First-principles data

* cubic ZrPdAuTl (space group F-43m): PBEsol elastic constant C44 60.71 GPa, Poisson's ratio (Hill average) 0.437
* monoclinic Mg2AgGaTe3Se (space group Cc): HSE06 formation energy -0.75 eV per atom
* monoclinic SnPt4Se10 (space group C2/m), under 3 GPa: r2SCAN+D3(BJ) density of states within about 0.4 eV of the Fermi level 0.176 states/eV per atom
* tetragonal CrCu3 (space group I4/mmm): PBEsol volume 12.0 Å³ per atom
* C4H6Te4 (space group P21/c): r2SCAN+D3(BJ) volume 15.1 Å³ per atom
* hexagonal MnPdP (space group P-62m), parallel spin configuration: AM05 magnetic moment 0.96 μB per atom
* CoCuAuNi2 (space group P4mm), +1.6% biaxial strain in the (001) plane: PBEsol magnetic moment 0.51 μB per atom
* monoclinic TiSn2S2Te2Se2 (space group C2/m): HSE06+D3(BJ) theoretical band gap 0.00 eV
* rhombohedral Mg3Pb4S7 (space group R-3m): SOGGA (remark: doubtful: it includes the strain energy of another functional's geometry) formation energy -0.86 eV per atom
* AlB2-type molybdenum diboride: r2SCAN+rVV10 elastic constant C13 240.9 GPa, elastic constant C33 398.9 GPa, elastic constant C44 152.8 GPa, Poisson's ratio (Hill average) 0.274, longitudinal speed of sound in a polycrystal 8.519 km/s, transverse speed of sound in a polycrystal 4.750 km/s
* hexagonal FeNiAs (space group P-62m), parallel spin configuration: optB86b-vdW magnetic moment 0.46 μB per atom
* Ru2NiAl2 (space group I4mm): WC density of states within about 0.2 eV of the Fermi level 1.104 states/eV per atom
* tetragonal Hf2MoCo6Al3 (space group P4/mmm), +3.6% (001) biaxial strain, out-of-plane dimension fixed: MACE-MPA-0 (machine-learned potential) (remark: doubtful: it relaxed to a cell whose proportions differ from the given one's by over 8%) energy relative to the unstrained cell 36.56 meV/atom, mean in-plane stress, positive in tension 11.03 GPa
* rhombohedral Mo3Cr3Ge2 (space group R32): PET-OMat-S (machine-learned potential) volume 13.7 Å³ per atom
* Cu3Au-type ScIr3: PBEsol elastic constant C44 185.6 GPa, Poisson's ratio (Hill average) 0.296, longitudinal speed of sound in a polycrystal 5.046 km/s, transverse speed of sound in a polycrystal 2.717 km/s, elastic Debye temperature 368.0 K
* monoclinic BaZrS4 (space group C2/c), cell parameters taken from BaTiS4: HSE06 (remark: doubtful) hole mass (harmonic mean over directions) 1.212 m_e
* cubic Cs2LiYI6 (space group Fm-3m), +2% uniaxial deformation along [110], cell otherwise fixed: B1WC theoretical band gap 4.00 eV
* trigonal Ca3Al3Ge2NbO14 (space group P321), cell parameters taken from Ca3Al3Si2NbO14: HSE06 theoretical smallest direct gap 5.587 eV, hole mass (harmonic mean over directions) 2.348 m_e
* Mo2SnS6 (space group P-3m1): r2SCAN (remark: doubtful: it includes the strain energy of another functional's geometry) formation energy -0.55 eV per atom
* orthorhombic selenium dioxide (SeO2) (space group Pmc21): rev-vdW-DF2 (remark: doubtful: it relaxed to a cell whose proportions differ from the given one's by over 8%) volume 14.2 Å³ per atom; vs experiment: SeO2 (P42/mbc): volume 14.65 Å³/atom (173 K, diffraction)
* monoclinic CoTa2Ge2 (space group C2/m): MACE-MPA-0 (machine-learned potential) volume 15.1 Å³ per atom
* 1T-PdSe2 (space group P-3m1): HSE06 volume 20.3 Å³ per atom; vs experiment: PdSe2 (Pbca): volume 21.20 Å³/atom (diffraction)
* chalcopyrite AGSe (space group I-42d): HSE06 onset of strong absorption (10 per μm) 2.971 eV, reflectance at 589 nm 22.36 %, refractive index at 589 nm 2.775, refractive index at 193 nm 2.257, extinction coefficient at 193 nm 1.488; vs experiment: refractive index 2.57 (chalcopyrite)
* triclinic C16H4F10N4 (space group P-1), under 1 GPa: HSE06+D3(BJ) electron effective mass 2.58 electron masses
* zircon-type lanthanum vanadate, +2% axial strain in the [100] direction: HSE06+BSE (remark: doubtful) binding energy of the lowest direct exciton 1.129 eV, energy of the lowest bright exciton 3.931 eV, refractive index at 589 nm with excitons 2.104
* Ti2TaNi (space group Ama2): LDA (remark: doubtful: it includes the strain energy of another functional's geometry) formation energy -0.19 eV per atom
* rhombohedral Cd2GaBiO6 (space group R3): MACE-MPA-0 (machine-learned potential) (remark: without LO-TO splitting) highest zone-center phonon 577 cm⁻¹
* monoclinic HfZr2VN4 (space group Cm): PBEsol volume 10.9 Å³ per atom
* rock-salt YN (space group Fm-3m), +0.75% uniaxial strain along [001]: TM volume 14.7 Å³ per atom; vs experiment: unstrained YN (Fm-3m): volume 14.65 Å³/atom (diffraction)
* cubic RbMnC3N3 (space group Fm-3m): SevenNet-0 (machine-learned potential) (remark: without LO-TO splitting) highest zone-center phonon 1987 cm⁻¹
* TiV4Mo (space group F-43m): r2SCAN (remark: doubtful: the average over energy may be far from the value at the Fermi level itself, and can even change the other way) density of states within about 0.2 eV of the Fermi level 1.661 states/eV per atom
* tetragonal Ga2B3N3P2 (space group I-4m2), under 9 GPa: HSE06 theoretical band gap 0.00 eV